First-principles data

Formula	Symmetry	System	Functional	Remark	Result	lab value
Bi2VAsO8	I-4	+1.6% (110) biaxial strain	PET-OMat-S (machine-learned potential)	-	mean atomic volume 13.4 A^3/atom	-
Fe3PtCo2	P4/mmm	-	PET-OMat-S (machine-learned potential)	-	C44 106.2 GPa; Poisson's ratio (Hill) 0.325; polycrystalline longitudinal sound velocity 5.170 km s⁻¹; S-wave velocity of the polycrystalline material 2.635 km s⁻¹; Debye temperature from elastic constants 380.6 K	-
Ga4Al2SbPAs4	C2	+1% biaxial strain in the (001) plane	PBEsol	-	hole conductivity effective mass (directional harmonic mean) 0.108 m0; elastic strain energy 1.456 meV atom⁻¹; mean biaxial stress (tension positive) 1.053 GPa	-
BaTi2SnO6	Fm-3m	-	PBEsol	-	calculated energy gap 1.42 eV	-
LaPd2Ge2	I4/mmm	-	revTPSS	-	calculated energy gap 0.00 eV	band gap 0 eV (a metal, no gap)
Ni5Au3	I4/mmm	-	LDA	-	electronic DOS in a window of about ±0.2 eV centered on the Fermi energy 1.584 states/eV per atom; spin polarization around the Fermi energy -69.66 %; maximum spin magnetic moment on a single atom 0.522 μB	-
Zr3C2	P63/mmc	lattice parameters set to Ti3C2 values	r2SCAN	-	electronic DOS in a window of about ±0.2 eV centered on the Fermi energy 0.152 states/eV per atom	-
NiAg	R-3m	-	r2SCAN	-	electronic DOS in a window of about ±0.2 eV centered on the Fermi energy 0.884 states/eV per atom; average band velocity magnitude at EF 3.860 10⁵ m/s; spin polarization around the Fermi energy -61.59 %; maximum spin magnetic moment on a single atom 0.490 μB	-
InGaScAlO6	Cm	+2.4% biaxial strain in the (001) plane	PBEsol	-	electron effective mass 0.33 m0	-
Pb2CO2	I-4m2	-	revPBE+D3(BJ)	-	mean atomic volume 16.7 A^3/atom	-
PbSn	R-3m	-	PBE	-	mean atomic volume 30.1 A^3/atom	-
C2Ge5Si5	P3m1	-	GFN1-xTB (tight binding)	without LO-TO splitting	maximum zone-center phonon frequency (no LO-TO splitting) 715 cm^-1	-